DFT results

r²SCAN run on Ti2O (Pnnm) finished: formation enthalpy = -2.0 eV per atom
r2SCAN+rVV10 run on V2Tl3NaO6F2 (P-3m1) finished: average volume per atom = 17 Å³ per atom
HSE06 run on VFeK2S4 (P4222) finished: formation enthalpy = -1.2 eV per atom
r²SCAN run on K2ZnTe2 (I4/mmm) finished: average volume per atom = 44 Å³ per atom
HSE06 run on BiAgCs2Br6 double perovskite finished: calculated direct gap Eg^dir = 3.19 eV; vs experimental value: BiAgCs2Br6 (Fm-3m): smallest direct gap 2.5 eV (film, optical absorption)
r²SCAN run on Tc2TaLu (Fm-3m) finished: D_calc = 13.45 g/cm3, formation energy with respect to competing phases = 189 meV atom⁻¹, cohesive energy = 6.38 eV per atom, N(EF) = 1.01 per eV per atom
r2SCAN+U run on Cr3FeMn4F20 (P-1) finished: highest magnetic moment on any atom = 4.17 Bohr magnetons, magnetic polarization J = 0.77 T, energy by which FM order is favored over the best competing order = -22 meV per magnetic atom
r2SCAN+rVV10 run on ordered KTe0.5Se0.5 (P3m1) finished: D_calc = 3.15 g/cm3, formation energy with respect to competing phases = 36 meV atom⁻¹, cohesive energy = 2.80 eV per atom